Simulation summary

Q: What does rVV10 give for tetragonal tantalum tetrafluoride (TaF4) (No. 139)?
A: The single-crystal elastic constant C33 is 45.28 GPa, the single-crystal elastic constant C44 is 20.19 GPa and the isotropic Poisson ratio (VRH) is 0.225.

Task: estimate the PBEsol result for hexagonal YZn2Al (No. 194).
Answer: single-crystal elastic constant C33 102.2 GPa, single-crystal elastic constant C44 60.56 GPa, isotropic Poisson ratio (VRH) 0.255, polycrystalline longitudinal elastic wave velocity vl 5.056 km s⁻¹, vt (polycrystal) 2.899 km s⁻¹ and Debye temperature from elastic wave velocities 363.4 K

Task: estimate the PBEsol result for TiTa2Al2 (P4/mbm) (on the lattice of TiMo2Al2).
Answer: single-crystal elastic constant C33 308.4 GPa, single-crystal elastic constant C44 177.1 GPa, isotropic Poisson ratio (VRH) 0.257, polycrystalline longitudinal elastic wave velocity vl 6.221 km s⁻¹, vt (polycrystal) 3.558 km s⁻¹ and Debye temperature from elastic wave velocities 474.7 K

Task: estimate the r2SCAN result for Ba2NiZn3Si2 (P3m1).
Answer: single-crystal elastic constant C33 72.75 GPa, single-crystal elastic constant C44 17.61 GPa, isotropic Poisson ratio (VRH) 0.309, polycrystalline longitudinal elastic wave velocity vl 4.027 km s⁻¹, vt (polycrystal) 2.118 km s⁻¹ and Debye temperature from elastic wave velocities 249.1 K

Task: estimate the HSE06 result for MgCdS2 (P4/mmm).
Answer: single-crystal elastic constant C33 139.2 GPa, single-crystal elastic constant C44 44.43 GPa, isotropic Poisson ratio (VRH) 0.268, polycrystalline longitudinal elastic wave velocity vl 5.664 km s⁻¹, vt (polycrystal) 3.189 km s⁻¹ and Debye temperature from elastic wave velocities 395.3 K

Task: estimate the HSE06 result for tetragonal barium molybdate (BaMoO4) (No. 141).
Answer: single-crystal elastic constant C33 134.4 GPa, single-crystal elastic constant C44 16.21 GPa, isotropic Poisson ratio (VRH) 0.371, polycrystalline longitudinal elastic wave velocity vl 4.132 km s⁻¹, vt (polycrystal) 1.872 km s⁻¹ and Debye temperature from elastic wave velocities 234.9 K
In the lab, BaMoO4 (I41/a) shows a Debye temperature of 295 K (calorimetric, relaxation calorimetry at very low temperatures).

Q: What does r²SCAN+D3(BJ) give for trigonal La2GeBr2 (No. 164)?
A: The single-crystal elastic constant C33 is 26.07 GPa, the single-crystal elastic constant C44 is 19.36 GPa and the isotropic Poisson ratio (VRH) is 0.221.

Q: What does r2SCAN give for trigonal Zr3TiC2Ga2 (No. 156)?
A: The single-crystal elastic constant C33 is 238.8 GPa, the single-crystal elastic constant C44 is 92.08 GPa, the isotropic Poisson ratio (VRH) is 0.212, the polycrystalline longitudinal elastic wave velocity vl is 6.548 km s⁻¹, the vt (polycrystal) is 3.958 km s⁻¹ and the Debye temperature from elastic wave velocities is 514.9 K.

Task: estimate the r2SCAN result for CeNiSi (I41md).
Answer: single-crystal elastic constant C33 168.8 GPa, single-crystal elastic constant C44 28.18 GPa, isotropic Poisson ratio (VRH) 0.374, polycrystalline longitudinal elastic wave velocity vl 4.762 km s⁻¹, vt (polycrystal) 2.135 km s⁻¹ and Debye temperature from elastic wave velocities 270.2 K

Q: What does HSE06 give for hexagonal V4ZnC2As (No. 187)?
A: The single-crystal elastic constant C33 is 312.2 GPa, the single-crystal elastic constant C44 is 144.7 GPa, the isotropic Poisson ratio (VRH) is 0.214, the polycrystalline longitudinal elastic wave velocity vl is 7.471 km s⁻¹, the vt (polycrystal) is 4.505 km s⁻¹ and the Debye temperature from elastic wave velocities is 654.0 K.

Task: estimate the PBEsol result for tetragonal Ta3Nb3In2 (No. 107).
Answer: single-crystal elastic constant C33 204.5 GPa, single-crystal elastic constant C44 86.28 GPa, isotropic Poisson ratio (VRH) 0.308, polycrystalline longitudinal elastic wave velocity vl 4.661 km s⁻¹, vt (polycrystal) 2.453 km s⁻¹ and Debye temperature from elastic wave velocities 309.6 K

Task: estimate the PBEsol result for tetragonal Sr2ZrO2Se2 (No. 139).
Answer: single-crystal elastic constant C33 105.6 GPa, single-crystal elastic constant C44 31.65 GPa, isotropic Poisson ratio (VRH) 0.236, polycrystalline longitudinal elastic wave velocity vl 5.187 km s⁻¹, vt (polycrystal) 3.047 km s⁻¹ and Debye temperature from elastic wave velocities 370.7 K

Task: estimate the PBEsol result for rhombohedral lithium hexachloroniobate (LiNbCl6) (No. 148).
Answer: single-crystal elastic constant C33 37.08 GPa, single-crystal elastic constant C44 11.32 GPa, vt (polycrystal) 1.937 km s⁻¹ and hole effective mass mh* harmonically averaged over directions 1.506 m₀

Q: What does HSE12s give for trigonal Nb3MoAl2C2 (No. 156)?
A: The single-crystal elastic constant C33 is 318.2 GPa, the single-crystal elastic constant C44 is 162.1 GPa, the isotropic Poisson ratio (VRH) is 0.233, the polycrystalline longitudinal elastic wave velocity vl is 7.434 km s⁻¹, the vt (polycrystal) is 4.389 km s⁻¹ and the Debye temperature from elastic wave velocities is 600.9 K.

Q: What does HSE06 give for Ti2V3Fe (R-3m)?
A: The single-crystal elastic constant C33 is 331.0 GPa, the single-crystal elastic constant C44 is 88.46 GPa, the isotropic Poisson ratio (VRH) is 0.320, the polycrystalline longitudinal elastic wave velocity vl is 7.039 km s⁻¹, the vt (polycrystal) is 3.624 km s⁻¹ and the Debye temperature from elastic wave velocities is 503.5 K.

Task: estimate the HSE06 result for tetragonal Pt4Cd3Al (No. 139).
Answer: single-crystal elastic constant C33 225.8 GPa, single-crystal elastic constant C44 67.54 GPa, vt (polycrystal) 2.002 km s⁻¹ and Debye temperature from elastic wave velocities 263.6 K